Measurements on Ca (Fm-3m) find a = 5.56 Å (fcc, X-ray diffraction) and a density of 1.57 g/cm³ (from specific gravity).
Task: estimate the GGA-PBE result for fcc calcium [Fm-3m, no. 225].
Answer: cell parameter a 5.528 Å, calculated density 1.576 g/cc, average nearest-neighbour interatomic distance 3.909 Å, shortest Ca nearest-neighbour distance 3.909 Å and d_max from Ca to its first coordination shell 3.909 Å

Q: What does MACE-MPA-0 (machine-learned potential) give for TaW2CN2 [Amm2, no. 38]?
A: The enthalpy of formation is -0.4 eV atom⁻¹.

Task: estimate the LDA result for palladium(II) selenide (PdSe) [P63/mmc, no. 194].
Answer: density of electronic states g(E) within roughly 0.2 eV on either side of the Fermi level 0.460 states/eV per atom

Q: What does r2SCAN+SOC give for HgPb3STe3 [Pmm2] (remark: doubtful: it includes the strain energy of another functional's geometry)?
A: The enthalpy of formation is -0.3 eV atom⁻¹.

Q: What does revPBE give for NiCuAl2 [P4/mmm, no. 123] (+0.5% biaxial strain in the (100) plane)?
A: The density of electronic states g(E) within roughly 0.2 eV on either side of the Fermi level is 0.222 states/eV per atom and the mean Fermi speed is 9.225 10⁵ m/s.

Q: What does GGA-PBE give for a sheet of GeS?
A: The computed minimum direct band gap is 1.456 eV.

Task: estimate the RPBE result for iron digermanide (FeGe2) [Fmmm, no. 69] (at 20 GPa).
Answer: net magnetization 0.0 μB/atom

Task: estimate the revPBE result for ordered Hf0.5Zr0.5O2 [P21, no. 4] (+1.6% biaxial strain in the (100) plane, other dimensions held) (remark: doubtful).
Answer: direction-averaged hole mass m_h (harmonic mean) 2.529 mₑ

Task: estimate the r²SCAN result for MoSn2 [P6422] (remark: doubtful).
Answer: m_e* 0.93 mₑ

Task: estimate the rev-vdW-DF2 result for ordered GeS0.25Se0.25Te0.5 [Pm, no. 6] (+3.38% shear strain between [100] and [010]).
Answer: average nearest-neighbour interatomic distance 2.622 Å, shortest Ge nearest-neighbour distance 2.418 Å and d_max from Ge to its first coordination shell 2.783 Å

Q: What does r²SCAN give for a sheet of NbSnS4?
A: The density of electronic states g(E) within roughly 0.2 eV on either side of the Fermi level is 0.435 states/eV per atom.

Task: estimate the PET-OMat-S (machine-learned potential) result for Sc2In3YN6 [Cm, no. 8].
Answer: enthalpy of formation -0.8 eV atom⁻¹

Q: What does GGA-PBEsol give for ordered Zr0.5Ti0.5S2 [P-4m2, no. 115] (at 6 GPa)?
A: The (V − V_0)/V_0 is -5.122 %.

Q: What does HSE give for huntite-type LaFe3B4O12 (+0.75% biaxial strain in the (0001) plane) (remark: not the ground state)?
A: The net magnetization is 0.8 μB/atom.

Q: What does GGA-PBE give for titanium orthosilicate (TiSiO4) [Cc, no. 9]?
A: The calculated density is 1.823 g/cc, the average nearest-neighbour interatomic distance is 1.691 Å, the cell parameter a is 10.76 Å, the unit-cell parameter b is 10.28 Å, the cell parameter along the c axis is 10.44 Å and the interaxial angle β in the conventional cell is 118.1 °.

Q: What does HSEsol give for TiV2NbO8 [Cmmm]?
A: The net magnetization is 0.2 μB/atom.

Q: What does GGA-PBEsol give for a sheet of HfZrSe4 (+3% uniaxial strain along a shortest lattice vector, other dimensions held)?
A: The direction-averaged hole mass m_h (harmonic mean) is 0.161 mₑ, the strain energy per atom is 7.364 meV atom⁻¹ and the 2D uniaxial stress σ (positive in tension) is 1.984 N/m.

Experiment gives unstrained ZrO2 (monoclinic, P21/c) a smallest direct gap of 5.3 eV (electron energy loss spectroscopy).
Task: estimate the HSE06@PBE result for rutile-type ZrO2 [P42/mnm] (-1.2% biaxial strain in the (100) plane).
Answer: computed minimum direct band gap 5.582 eV

When SnTe (Fm-3m) is measured, the zone-centre TO phonon is 3.2 meV, or 25.8 cm⁻¹ (rock salt, 4 K).
Q: What does GGA-PBEsol give for cubic tin telluride (remark: doubtful; without LO-TO splitting)?
A: The highest Γ-point phonon frequency is 30 1/cm.

Q: What does GGA-PBE give for InLiO [P4222] (at 4 GPa)?
A: The computed bandgap energy is 0.0 eV.

Q: What does GGA-PBEsol give for Ti3Co3Ge2Si [P-6] (-1.5% biaxial strain in the (10-10) plane)?
A: The mean atomic volume is 13 Å³ per atom.

Experimentally, SrSnO3 (perovskite, Pnma) has an optical gap of 4.06 eV.
Task: estimate the MS2 result for SrSnO3 [R-3].
Answer: computed bandgap energy 3.2 eV

Q: What does TPSS give for TiVSi4 [Amm2]?
A: The density of electronic states g(E) within roughly 0.2 eV on either side of the Fermi level is 0.505 states/eV per atom.

Task: estimate the GGA-PBE result for BaSrScNbO6 [P4/nmm, no. 129] (-3.6% uniaxial strain along [110]).
Answer: mean atomic volume 14 Å³ per atom

Task: estimate the RPBE result for AgIn [P-6m2].
Answer: computed bandgap energy 0.0 eV

Measurements on SrSe (Fm-3m) find an optical gap of 3.73 eV (NaCl type, 300 K, absorption edge).
Task: estimate the GGA-PBE result for rock-salt strontium selenide [Fm-3m, no. 225].
Answer: computed bandgap energy 2.5 eV

Task: estimate the MACE-MPA-0 (machine-learned potential) result for Sc2Ag5Al [R-3m, no. 166] (-3% uniaxial strain along [11-20]).
Answer: strain energy per atom 1.131 meV atom⁻¹ and stress along the uniaxial loading direction (positive for tension) -0.630 GPa

Task: estimate the GGA-PBEsol result for CoNi3Si4 [R3, no. 146] (+1% biaxial strain in the (0001) plane).
Answer: computed bandgap energy 0.0 eV

Task: estimate the GGA-PBE result for BaSrHfTiO6 [Cm] (-2% uniaxial strain along [001]) (remark: doubtful: the reference from which the result counts may be unsound).
Answer: strain energy per atom 4.408 meV atom⁻¹

Task: estimate the EAM (force field) result for TiTaCo6 [P4/mmm].
Answer: isotropic shear modulus μ (Hill approximation) 67.95 GPa, Hill-averaged Young's modulus 181.6 GPa, second-order elastic constant C11 236.8 GPa, second-order elastic constant C12 166.9 GPa, second-order elastic constant C13 157.1 GPa and second-order elastic constant C33 230.8 GPa

Task: estimate the PW91 result for ordered Zr0.5Ti0.5N [P4/mmm, no. 123] (+2.4% biaxial strain in the (001) plane, other dimensions held).
Answer: computed bandgap energy 0.0 eV

Q: What does GGA-PBEsol give for RhAl5 [Amm2, no. 38] (+3% uniaxial strain along [010], other dimensions held)?
A: The density of electronic states g(E) within roughly 0.2 eV on either side of the Fermi level is 0.400 states/eV per atom, the strain energy per atom is 6.810 meV atom⁻¹ and the stress along the uniaxial loading direction (positive for tension) is 4.667 GPa.